With HSE06, we obtain for Hf₃VN₄ in No. 187 (cell parameters taken from Hf₃NbN₄) a calculated band-gap energy of 0.00 eV.

With HSE06, we obtain for Ag₅Al₃ in No. 65 a calculated band-gap energy of 0.00 eV.

Calculations on K₃AlP₂ in No. 72 (biaxially strained by +1.6% in the (001) plane) with HLE17 yield a calculated band-gap energy of 1.70 eV.

With DSH, we obtain for YTeF in P63mc (on the lattice of YSeF) a calculated band-gap energy of 2.69 eV.

With HSE06, we obtain for In₂Al₂PAs₃ in No. 115 (under biaxial strain of +2% in the (110) plane, other dimensions fixed) a calculated band-gap energy of 1.34 eV.

With LC-ωPBE, we obtain for Sr2ScNbO6 in R-3 (on the lattice of Sr2ScBiO6) a calculated band-gap energy of 9.97 eV.

With MS0, we obtain for InAlS3 in R3m (+2.25% biaxial strain in the (0001) plane) a calculated band-gap energy of 2.45 eV.

With HSE06, we obtain for BaCaAg₄Sn₄ in No. 65 a calculated band-gap energy of 0.00 eV.

With PBEsol, we obtain for hcp Al in P63/mmc (+0.8% uniaxial strain along [0001]) a calculated band-gap energy of 0.00 eV. When unstrained Al (phase not stated) is measured, the band gap is 0 eV (a metal, no gap).

With r2SCAN, we obtain for Sn₂Cd₄SeTe₅ in No. 156 (cell parameters taken from Sn₂Ge₄SeTe₅) a calculated band-gap energy of 0.00 eV.

With HSE06, we obtain for Cu₂InGaTe₄ in No. 82 (biaxially strained by +2.25% in the (110) plane) a calculated band-gap energy of 0.95 eV. As measured, Cu2InGaTe4 (alloy, I-42d) has a band gap of 1.27 eV (film, optical absorption).

With GW (G₀W₀@r2SCAN), we obtain for Ag₃PS₄ in No. 31 (biaxially strained by -1% in the (100) plane) a calculated band-gap energy of 2.24 eV. Measurements on unstrained Ag3PS4 (Pmn21) find a band gap of 2.43 eV (powder, diffuse reflectance).